marcasite-type RuP$_{2}$ (Pnnm) | GW (G0W0@PBEsol) | computed smallest direct gap 1.474 eV
rock-salt CaTe, under biaxial strain of -3% in the (111) plane, other dimensions fixed | DFT (PBE) | computed smallest direct gap 2.356 eV
zinc-blende BP, at 10 gigapascals | DFT (PBE) | computed smallest direct gap 3.480 eV [experiment: BP (F-43m): smallest direct gap 4.25 eV (film, photo- and electroreflectance)]
beta-cristobalite SiO$_{2}$ (I$\bar{4}$2d) | HSE06@PBE | computed smallest direct gap 7.723 eV [experiment: SiO2 (P42/mnm): optical gap 8.75 eV (single crystal, 290 K, optical absorption threshold)]